Crystal	Space group	System	experiment	Theory	Remark	Volume [Å³ per atom]
Zr6Pd6NiSi16 (zirconium palladium nickel silicide)	Fm-3m	-	-	PBE	-	15.7
tetragonal perovskite PbTiO3	-	+1.6% biaxial strain in the (001) plane	unstrained PbTiO3 (P4mm): volume 12.62 Å³/atom (298 K, diffraction)	PBE	doubtful: it relaxed to a cell whose proportions differ from the given one's by over 8%	14.0
rock-salt PbTe	Fm-3m	-	volume 33.61 Å³/atom (298 K, diffraction)	rev-vdW-DF2	-	34.6
CoNbO4 (cobalt niobium oxide)	Cmmm	-	CoNbO4 (C2/m): volume 11.76 Å³/atom (diffraction)	PBEsol	-	10.0
ordered Li0.5Na0.5O	P4/mmm	-	-	r2SCAN	-	10.8
Sc2GaAlO6	P-6m2	-2.4% uniaxial strain along [11-20]	-	MACE-MPA-0 (machine-learned potential)	-	10.9
CrVO4-type PVO4	Cmcm	-	volume 10.65 Å³/atom (diffraction)	PET-OMat-S (machine-learned potential)	-	11.3
MnSO4	Cmcm	spins ferromagnetic	MnSO4 (Cmcm): volume 12.09 Å³/atom (diffraction)	PBEsol	-	12.0
3R-WS2	R3m	-	volume 17.74 Å³/atom (diffraction)	PBE+D3(BJ)	-	17.4
CoAgCu2 intermetallic	Pmm2	-	-	AM05	-	12.5
rock-salt CrN	Fm-3m	-	volume 8.92 Å³/atom (diffraction)	LDA	not the ground state; doubtful	8.0
CaLaRu2O6	Fm-3m	-	-	revPBE	-	12.6
Li8SiGeO8	Amm2	-0.8% uniaxial strain along [010]	-	PET-OMAD-S (machine-learned potential)	-	9.2
ordered Sc0.5Al0.5N	P3m1	-1.5% biaxial strain in the (0001) plane	-	PET-OMAD-S (machine-learned potential)	-	12.1
AlBN2	P-6m2	at 2 GPa	-	PBE+D3(BJ)	-	11.4
wurtzite MgTe	P63mc	-	volume 33.00 Å³/atom (diffraction)	PBEsol+D3	-	33.0
ordered Zr0.8Ti0.2N	R-3m	-	-	PBEsol	-	11.3
bcc Mg	-	-	Mg (P63/mmc): volume 23.79 Å³/atom (diffraction)	MACE-MPA-0 (machine-learned potential)	-	22.7
WMoSe4	C2/m	-3% uniaxial strain along [010]	-	PBE+D3(BJ)	-	19.4
SnSe (tin selenide)	I4/mmm	-	SnSe (Fm-3m): volume 27.27 Å³/atom (diffraction)	rev-vdW-DF2	-	27.2
Nb4C3Hf	P63/mmc	+1.5% biaxial strain in the (0001) plane	-	PET-OMAD-S (machine-learned potential)	-	13.7
ordered Ge0.5Si0.5O2	Imm2	-	-	rigid-ion Morse (force field)	-	19.6
HfZrNbN3	I4mm	+3% biaxial strain in the (001) plane	-	PBEsol	-	11.8
ordered Ga0.75Al0.25P	Cm	-	-	PBEsol	-	20.2
ordered Ga0.5Al1.5O3	Cm	-	-	SevenNet-l3i5 (machine-learned potential)	-	9.9
ordered Sc2Se1.5Te1.5	Cm	-	-	LDA	-	22.9
anti-rutile Ti2N	-	-	volume 12.37 Å³/atom (diffraction)	PBEsol	-	12.0
Sr2ZrRuO6	I4/m	-1.5% biaxial strain in the (001) plane	-	r2SCAN	-	12.8
SmLa intermetallic	P4/mmm	-	-	PBEsol	-	33.1
Cd5ZnS6 (cadmium zinc sulfide)	R3	-3% biaxial strain in the (0001) plane	-	Stillinger-Weber (force field)	-	22.9
Ga2PCl	P-6m2	-	-	rev-vdW-DF2	-	28.9
defect chalcopyrite CdGa2S4	-	-	volume 22.37 Å³/atom (diffraction)	PBEsol	-	22.4